compound & symmetry & system & theory & remark & result & measured \\
\hline
Sr2AlNbO6 & Fm-3m & +0.75% biaxial strain in the (111) plane & PBEsol & doubtful & hole mass (harmonic mean over directions) 1.143 m_e & - \\
NiRhTa4 & I422 & - & HSE12s & - & density of states within about 0.2 eV of the Fermi level 0.642 states/eV per atom & - \\
CuFe2Ba3O8 & Pmmm & on the lattice of Sr3Fe2CuO8 & HSE06 & - & largest spin moment on one atom 3.726 μB & - \\
GaFe12Ge3 & Imm2 & spins alternating (010) planes & PBEsol & - & magnetic moment 0.0 μB per atom & - \\
Ru3Mo & Pmm2 & -1% uniaxial strain along [010] & PET-OMat-S (machine-learned potential) & - & volume 14 Å³ per atom & - \\
tin carbide & P63mc & -1.6% uniaxial strain along [11-20] & PBEsol & - & volume 16 Å³ per atom & - \\
ordered Mg0.6Hg0.4Se & I-4m2 & - & PET-MAD-S 1.6 (machine-learned potential) & - & formation energy -1.0 eV per atom & - \\
Y3ZnGa2 & I4/mmm & I4/mmm order with 56% unlike pairs & r²SCAN & - & formation energy -0.6 eV per atom & - \\
ScSiSe3 & P-31m & - & LDA & - & shear modulus (Hill average) 20.26 GPa; Young's modulus (Hill average) 50.41 GPa; elastic constant C11 108.0 GPa; elastic constant C12 25.68 GPa; elastic constant C13 10.62 GPa & - \\
C6H6N2O2Te & P-1 & - & HSE06+D3(BJ) & - & theoretical smallest direct gap 3.045 eV; hole mass (harmonic mean over directions) 2.098 m_e & - \\
alpha-lithium nitride & - & +2.4% biaxial strain in the (0001) plane, other dimensions held & PBE0 & - & theoretical band gap 2.6 eV & unstrained Li3N (hexagonal alpha-Li3N, P6/mmm): band gap 2.18 eV (single crystal, optical measurement) \\
Ag7Cu & P4/mmm & - & EAM (force field) & - & lowest optical phonon at the zone centre (negative if imaginary) 43.33 cm⁻¹ & - \\